First-principles data

Compound, Symmetry, System, Method, Result, experiment
BaCuTeF, P4/nmm, -, GW (G0W0 from r2SCAN), theoretical lowest direct bandgap 2.22 eV; theoretical band gap with SOC 2.06 eV; theoretical minimum vertical band gap in the presence of SOC 2.06 eV, "band gap 2.3 eV, band gap 2.3 eV (P4/nmm, 298 K, bulk)"
AgIrS2, P21/m, 193Ir Mössbauer spectrum, DFT-r2SCAN, quadrupole splitting (QS) at the Ir site 2.13 mm/s; main component Vzz of the EFG tensor at Ir 13.8 ×10²¹ V/m²; iridium electric field gradient (EFG) asymmetry parameter 0.01, -